First-principles data

Ag2MgSnCl6 (R3, #146)
functional: WC
volume: 24.2 Å3/atom

Hf2N (R-3m, #166)
functional: PET-OMAD-S (machine-learned potential)
elastic stiffness coefficient c44: 51.42 GPa
ν_VRH: 0.327
polycrystalline longitudinal elastic wave velocity v_l: 4.437 km s⁻¹
transverse sound velocity v_t of the polycrystalline aggregate: 2.250 km s⁻¹
elastic-constant Debye temperature T_D: 303.7 K

InBi (P4/nmm), +2.4% biaxial strain in the (001) plane
functional: HSE06 hybrid DFT
lowest zone-center optical phonon frequency (negative if imaginary): 40.38 cm⁻¹

Sr2SI2 (P-3m1, #164)
functional: DD-PBE0
calculated minimum direct band gap: 5.348 eV

Al4P2AsSb (Pmm2, #25)
functional: DFT (PBEsol)
CBM effective mass: 0.27 m₀

Ca3BAsO3 (P6_3/mmc, #194)
functional: PET-OMAD-S+D3(BJ) (machine-learned potential)
remark: without LO-TO splitting
highest Γ-point phonon frequency: 1301 cm⁻¹

CaLa2Cd3 (P4/mmm)
functional: BEEF-vdW
E_form: -0.35 eV/atom

Mg4ZnS2Se3 (Imm2, #44)
functional: PBE0
calculated bandgap: 4.26 eV

BaSr2Pb3S6 (C2/m, #12)
functional: r2SCAN meta-GGA
CBM effective mass: 0.31 m₀

SiC (Ama2)
functional: MACE-MPA-0 (machine-learned potential)
volume: 11.0 Å3/atom
measured: SiC (R3m): volume = 10.35 Å³/atom (diffraction)

In3Al2P3As2 (Imm2, #44), -1% (001) biaxial strain
functional: GFN1-xTB (tight binding)
remark: without LO-TO splitting
highest Γ-point phonon frequency: 399 cm⁻¹

LiTlCl2 (Cmcm, #63), +3% (010) biaxial strain
functional: SOGGA
relative permittivity ε_r (electronic contribution, averaged over directions): 3.616
static refractive index n(0) averaged over directions: 1.901

Sc3CoPd2 (P4/mmm, #123)
functional: HSE06 hybrid DFT
electronic DOS in a window of about ±0.2 eV centered on the Fermi energy: 0.406 states/eV per atom
spin polarisation near the Fermi level: 14.60 %
maximum atom-resolved spin moment: 1.729 Bohr magnetons

VNb3C2P2 (P3m1, #156)
functional: BEEF-vdW
remark: doubtful: it includes the strain energy of another functional's geometry
E_form: -0.77 eV/atom

AuPS2 (Pm, #6)
functional: vdW-DF2
lowest zone-center optical phonon frequency (negative if imaginary): 81.42 cm⁻¹

Cs4Au2PSb (Amm2)
functional: optB88-vdW
CBM effective mass: 0.46 m₀

CaAgF4 (I4/mcm, #140)
functional: r2SCAN meta-GGA
remark: without LO-TO splitting
highest Γ-point phonon frequency: 440 cm⁻¹

cubic CdS (F-43m, #216), +2.4% strain along [111], no Poisson relaxation
functional: r²SCAN+D4
calculated bandgap: 1.45 eV
measured: unstrained CdS (cubic, F-43m): band gap = 2.5 eV (direct)

CsRbCdBe2O4 (Cm, #8)
functional: DFT (PBEsol)
remark: doubtful
hole effective mass (harmonic mean over directions): 2.579 m₀

Cu2HgSiSe2Te2 (Fmm2)
functional: PET-MAD-S 1.6 (machine-learned potential)
K_0: 57 GPa

rhombohedral Bi (R-3m)
functional: DFT (PBEsol)
cell parameter a: 4.528 Å
c lattice constant: 11.63 Å
ρ: 10.08 g cm⁻³
average nearest-neighbor distance: 3.080 Å
measured: a = 4.546, c = 11.862 Å (rhombohedral, 298 K, hexagonal axes), density = 9.803 g/cm³ (rhombohedral A7, 298 K)

γ-P3N5 (Imm2, #44)
functional: HSE06 hybrid DFT
calculated minimum direct band gap: 4.887 eV

Mg5SSe4 (Immm, #71), +1.2% uniaxial strain parallel to [010]
functional: r2SCAN meta-GGA
remark: without LO-TO splitting
highest Γ-point phonon frequency: 324 cm⁻¹

NbNi5 (F-43m)
functional: r2SCAN meta-GGA
volume: 11.6 Å3/atom

Si7Ge9 (P3m1, #156)
functional: DFT (PBEsol)
volume: 21.4 Å3/atom

BaLa (Cmmm, #65)
functional: DFT (PBEsol)
remark: without LO-TO splitting
highest Γ-point phonon frequency: 82 cm⁻¹

Ag2AuTlTiS4 (P-42m, #111)
functional: PET-OMat-S (machine-learned potential)
elastic-constant Debye temperature T_D: 128.8 K

B3 BeSe, +2.4% (111) biaxial strain
functional: LAK
calculated bandgap: 3.49 eV
measured: unstrained BeSe (F-43m): band gap = 4.2 eV

NaYW2O8 (I-4, #82)
functional: MS-B86bl
hole effective mass (harmonic mean over directions): 2.351 m₀

TaOI3 (C2/m)
functional: r²SCAN+D3(BJ)
volume: 31.4 Å3/atom

Ga4PAsSb2 (R3m, #160), under 6 GPa
functional: SevenNet-l3i5 (machine-learned potential)
lowest zone-center optical phonon frequency (negative if imaginary): 36.21 cm⁻¹

NaLi3B2F10 (C2/m, #12)
functional: DFT (PBEsol)
volume: 11.0 Å3/atom